Simulation summary

We ran PET-OMAD-S (machine-learned potential) on triclinic GePSb3SiZn2 [P1] and found that its volume per atom is 25 Å³ per atom.
We ran HSE03 on cubic Co2NbTi [Fm-3m] and found that its bulk modulus B is 166 GPa.
When orthorhombic GaInS2 [Pmn21] is calculated with DFT-LDA (remark: doubtful: it includes the strain energy of another functional's geometry), the E_f is -0.7 eV per atom.
We ran DFT-LDA on tetragonal Au2CdSnTe4 [I-42m] (remark: doubtful: it includes the strain energy of another functional's geometry) and found that its E_f is -0.1 eV per atom.
We ran N12-SX on hexagonal Ca3Ga2Mg3 [P-62m] and found that its N(E) within ~0.2 eV of E_F is 0.384 states/eV per atom.
When rhombohedral double perovskite Ba2BiO6Sb is calculated with r²SCAN+rVV10, the calculated minimum direct energy gap is 3.337 eV.
We ran vdW-DF-cx on rhombohedral MoSeTe [R3m] and found that its VRH shear modulus G is 35.59 GPa, its Hill-averaged Young's modulus is 85.77 GPa, its elastic modulus C11 is 158.4 GPa, its elastic modulus C12 is 37.30 GPa and its elastic modulus C13 is 17.43 GPa.
When In4NP2As [Pmm2] is calculated with GFN1-xTB (tight binding) (remark: without LO-TO splitting), the highest Γ-point phonon frequency is 381 cm^-1.
We ran r2SCAN meta-GGA on trigonal In4P3Sb [P3m1] and found that its lowest ω_opt(Γ) (< 0 if imaginary) is 32.68 cm^-1.
When trigonal Cd3PbSTe3 [P3m1] is calculated with HISS+SOC, the effective mass of electrons is 0.35 m_0.
We ran HSE06 hybrid DFT on rhombohedral BeCd3S2Se2 [R3m] (under biaxial strain of +1% in the (10-10) plane, other dimensions fixed) and found that its calculated electronic band gap is 1.7 eV.
We ran DFT (PBEsol) on tetragonal Ga4N2PSb [P-4m2] and found that its N(E) within ~0.2 eV of E_F is 0.245 states/eV per atom.
When rhombohedral CrMn3Mo2 [R-3m] (+1% isotropic strain within the (0001) plane) is calculated with HSE06 hybrid DFT, the N(E) within ~0.2 eV of E_F is 0.789 states/eV per atom, the strain energy is -4.276 meV per atom and the average in-plane normal stress (+ tensile, − compressive) is -0.027 GPa.
When CrHfAs2 [P-3m1] is calculated with DFT (PBEsol), the volume per atom is 18 Å³ per atom.
We ran PET-OMAD-S (machine-learned potential) on monoclinic OsRuSe4 [P21/c] and found that its bulk modulus B is 153 GPa.
We ran HLE17 on trigonal S2Se2TaW [P3m1] (+3% isotropic strain within the (0001) plane) and found that its N(E) within ~0.2 eV of E_F is 0.534 states/eV per atom.
We ran r2SCAN meta-GGA on Hg3AsClI2 [Pm] and found that its hole conductivity effective mass (directional harmonic mean) is 0.137 m_0.
When tetragonal AlGa2InSb4 [I-4] is calculated with PBEsol+D3(BJ) (remark: doubtful: the gap is so narrow that the bands may be inverted), the effective mass of electrons is 0.02 m_0.
When orthorhombic IrNiPtZr [Pmmm] is calculated with r²SCAN+rVV10, the total magnetic moment per atom is 0.2 μB per atom.
We ran r2SCAN meta-GGA on CsKNa2Se2 [P4mm] and found that its crystal density is 3.293 g/cc, its average nearest-neighbor distance ⟨d_NN⟩ is 3.143 angstrom, its a-axis lattice constant is 4.882 angstrom, its cell parameter along the c axis is 7.954 angstrom and its avg. NN distance at the Se site (4 neighbors) is 2.929 angstrom.
We ran DFT-LDA on rhombohedral AgAu3Zn4 [R-3m] and found that its N(E) within ~0.2 eV of E_F is 0.242 states/eV per atom.
We ran DFT (PBEsol) on monoclinic Br2I2In2Pb [C2/m] and found that its avg. NN distance at the Pb site (6 neighbors) is 3.078 angstrom.
When RbLiHgTe2 [Cmme] is calculated with rev-vdW-DF2, the volume per atom is 35 Å³ per atom.
When MgLa2SnO6 [R-3] (+1.6% uniaxial strain along [0001]) is calculated with r2SCAN meta-GGA (remark: without LO-TO splitting), the highest Γ-point phonon frequency is 676 cm^-1. In the lab, unstrained MgLa2SnO6 (P21/c) shows a highest zone-centre phonon of 668.6 cm⁻¹ (powder, Raman).